DFT results

YRuSi (P4/nmm), on the lattice of YFeSi | HSE | calculated band gap: 0.0 eV
PdO2 (R-3m), on the lattice of NiO2 | DD-RSH-CAM | calculated band gap: 3.7 eV
Ba2SrSiO5 (I4/mcm) | r²SCAN+D3(BJ) | calculated band gap: 3.8 eV
LaIr2B2N (Fmmm) | LDA | calculated band gap: 0.0 eV
Tl2ZrCl4IBr (Cm), +4.5% biaxial strain in the (001) plane | GLLB-SC | calculated band gap: 4.3 eV
Sc3BiSeTe5 (Cm), +1% biaxial strain in the (100) plane | M05-2X | calculated band gap: 3.5 eV
HfGeSe4 (I4_1/a) | HSE12s | calculated band gap: 0.0 eV
CuIn3As2S2 (P-4m2) | HSE12s | calculated band gap: 0.8 eV
NbVO5 (Ama2) | HSE | calculated band gap: 3.6 eV
anatase-type SnO2 | r²SCAN0 | calculated band gap: 4.5 eV [measured: SnO2 (rutile, P42/mnm): band gap = 3.8 eV (powder, UV-vis-NIR diffuse reflectance)]
ordered Ta0.4Nb0.6N (P-6m2) | HSE | calculated band gap: 0.0 eV
ordered WSe1.25Te0.75 (P3m1), +2% uniaxial strain along [1-100] | r²SCAN0 | calculated band gap: 1.5 eV
HgAl4As4S (R3m), on the lattice of HgGa4As4S | HISS | calculated band gap: 2.5 eV
brannerite-type MnV2O6 | GW (G0W0 from r²SCAN) | calculated band gap: 1.7 eV [measured: band gap = 1.31 eV (powder, diffuse reflectance)]
NiSe (P4_2/mmc) | HISS (remark: doubtful) | calculated band gap: 0.8 eV
FeNi2Te4 (C2/m), at 10 GPa | rev-vdW-DF2 | calculated band gap: 0.0 eV
Al2SiTe (I-42d), +1.5% shear strain between [001] and [100] | HSE | calculated band gap: 1.6 eV
Mg5PdIn (P4/mmm) | r²SCAN+SOC | calculated band gap: 0.0 eV
Sc2GaN3 (I4/mmm), +2% biaxial strain in the (001) plane | LDA | calculated band gap: 0.4 eV
CsPbO6I (P312) | HSE | calculated band gap: 3.2 eV
HfZrSSe2Te (P1) | HSE06+D3(BJ) (remark: doubtful: the gap is so narrow that the bands may be crossed or inverted) | calculated band gap: 0.1 eV
Mg3Zn3GeO8 (C2/m) | DD-RSH-CAM | calculated band gap: 5.9 eV
Ga5AlN6 (Cmmm), +2% biaxial strain in the (001) plane | GGA-PBEsol | calculated band gap: 0.5 eV
Ca3Ga2O6 (I4/mmm) | AM05 | calculated band gap: 1.7 eV
cubic double perovskite Sr2AlNbO6, +4.5% uniaxial strain along [111] | LDA (VWN) | calculated band gap: 2.8 eV
Mg2CdZnTe4 (P-4m2), +1% biaxial strain in the (110) plane | WC | calculated band gap: 1.5 eV
In3GaSe2S2 (R3m), at 6 GPa | HSE06+D3(BJ) | calculated band gap: 1.5 eV
MgSiN2 (I-42d), on the lattice of CdSiN2 | r²SCAN50 | calculated band gap: 7.5 eV [measured: unstrained MgSiN2 (wurtzite-type superstructure, orthorhombic, Pna21): band gap = 5.6 eV (powder, X-ray absorption and emission spectroscopy)]
PtSn (P6_3/mmc), on the lattice of TiSn | GGA-PBEsol | calculated band gap: 0.0 eV [measured: unstrained PtSn (B8_1, P63/mmc): band gap = 0 eV (a metal, no gap)]
Ba4Zn3CdSn4 (Imm2) | GGA-PBEsol | calculated band gap: 0.0 eV
ordered CdSe0.5Te0.5 (I-42d), at 1 GPa | RS-DDH | calculated band gap: 1.5 eV
SrAgAsO4 (Cmcm) | WC | calculated band gap: 1.1 eV